DFT results

When Ho3Tl (space group Pm-3m) is calculated with r²SCAN, the density is 10.50 g/cm³ and the states at Fermi level is 0.66 per eV per atom. When Ag1 Ga1 (space group #62) is calculated with RPBE (remark: on (010)), the double layer's capacitance in RPBE is 15.3 μF/cm² and the potential of zero charge in RPBE is -0.71 V. We ran r²SCAN on Hf3 N2 Sc1 (space group #164) and found that its surface energy of the lowest termination of the easiest face at the N-rich limit is 1.93 J/m² and its work function of the lowest termination of the easiest face at the N-rich limit is 4.31 eV. We ran r²SCAN on Al4 C4 Hf1 (space group #164) and found that its energy of formation is -0.41 eV per atom. We ran r²SCAN on a (10-14) slab of Pd3 S2 (space group #155) and found that its surface energy is 0.62 J/m². When a (101) slab of Hf3 Si1 (space group #86) is calculated with r2SCAN+rVV10, the surface energy is 2.33 J/m². We ran r2SCANh on Mg16HfTi7O32 (space group C2) and found that its theoretical band gap with spin-orbit coupling is 4.95 eV, its density is 3.90 g/cm³ and its energy above competing phases is 13 meV/atom. We ran r²SCAN on Y247 (Y247) and found that its energy of formation is -1.97 eV per atom. We ran r²SCAN on the (0001) surface of Pb2SbI (space group R-3m) and found that its surface energy is 0.20 J/m². We ran HSE06 on Ir1 P3 Si3 (space group #1) and found that its theoretical band gap is 1.51 eV. Experiment gives Ir1 P3 Si3 (Cm) a smallest direct gap of 1.8 eV (powder, diffuse reflectance). When Gd3 O7 Ru1 (space group #36) is calculated with r²SCAN (remark: the magnetic order is undecided), the net moment is 0.64 μB per atom. We ran a fit to the RPA's screening (on r2SCAN's bands) on inverse spinel dizinc stannate (space group #74) and found that its inverse range of the screening is 1.42 Å⁻¹.